DFT results

Tl2CuF4 [P2_1/c] by r2SCAN meta-GGA => maximum magnetic moment on an individual atom 0.75 μ_B, volume magnetization μ_0M 0.09 T, lowest energy among non-FM spin configurations, referenced to FM 0.0 meV per magnetic atom
KFeO2 [Pna2_1] by DFT (PBE) => theoretical electronic band gap 1.7 eV
Ra3CoO5 [I4/mcm] by r2SCAN+U => ρ_calc 8.10 g/cm^3, decomposition energy ΔE_d (compound minus competing phases) -64 meV per atom
Ba3GeSi2O9 [Amm2] by r2SCAN meta-GGA => ρ_calc 4.39 g/cm^3, cohesive energy (E_coh) 5.91 eV atom⁻¹
chalcopyrite AgInS2 [I-42d] by HSE06 hybrid DFT => V/N 25 A^3/atom [experimental value: volume = 24.16 Å³/atom (diffraction)]
CaCdB2O5 [P1] by r2SCAN meta-GGA => V/N 12 A^3/atom
LiNbCoGa [F-43m] by DFT (PBE) => V/N 13 A^3/atom
Cu3PtTe2I3 [P-3m1] by r2SCAN+rVV10 => V/N 27 A^3/atom
Cs2Se [P4/nmm] by HSE06 hybrid DFT => theoretical smallest direct band-gap energy E_g,dir 2.81 eV
InIr3S5 [Pmn2_1] by r2SCAN meta-GGA => V/N 17 A^3/atom
KFeSe2 [P2_1/c], transition: Néel by r2SCAN fit to orders, Monte Carlo => T_N (fit to magnetic configurations) 585 K [experimental value: KFeSe2 (C2/c): Néel temperature = 310 K (single crystal)]
CsTlLuF5 [C222_1] by DFT (PBE) => total magnetic moment per atom 0.0 μB/atom
Ba3Zn2F10 [I4/mmm], no spin by r2SCAN meta-GGA => V/N 16 A^3/atom
Mg2CrPSe [P4/nmm] by r2SCAN+rVV10 => total magnetic moment per atom 0.0 μB/atom
Sr4PbO5 [P2_1/m] by an optimally tuned hybrid (PBE-based) => tuned amount of Fock exchange in the short range 27.5 %, quadratic spread of the Wannier function used to tune the functional 1.33 Å²
InSiSe3 [R-3], orbitals: In Se Si by r2SCAN+rVV10 => E_exf 16.5 meV/Å², relative In-s weight at the valence band edge of the isolated layer 0.0 %, In p contribution to the monolayer valence band maximum 0.0 %, relative Se-s weight at the valence band edge of the isolated layer 0.0 %, Se p contribution to the monolayer valence band maximum 99 %, relative Si-s weight at the valence band edge of the isolated layer 0.0 %
Li2MnCl4 [Imma] by r2SCAN+rVV10 => V/N 20 A^3/atom
TiF2 [P4_2/mnm] by r2SCAN+U => formation energy per atom -3.3 eV atom⁻¹
Rb2PdSb2 [Cmcm] by r2SCAN+rVV10 => total magnetic moment per atom 0.0 μB/atom
Li2FeF4 [Pbam] by r2SCAN+U => formation energy per atom -2.9 eV atom⁻¹
AgIO3 [P212121] by r2SCAN meta-GGA => formation energy per atom -0.3 eV atom⁻¹ [experimental value: AgIO3 (Pca21): formation enthalpy = -42.02 kcal/mol (298 K)]
beta′-MoO3 [P21/c] by r2SCAN+U => V/N 13 A^3/atom [experimental value: volume = 13.18 Å³/atom (diffraction)]
Li3Mn2O4 [P-42c] by r2SCAN meta-GGA => ρ_calc 3.45 g/cm^3, decomposition energy ΔE_d (compound minus competing phases) 159 meV per atom, cohesive energy (E_coh) 4.42 eV atom⁻¹
Li2BeF4 [P6_3] by r2SCAN meta-GGA => total magnetic moment per atom 0.0 μB/atom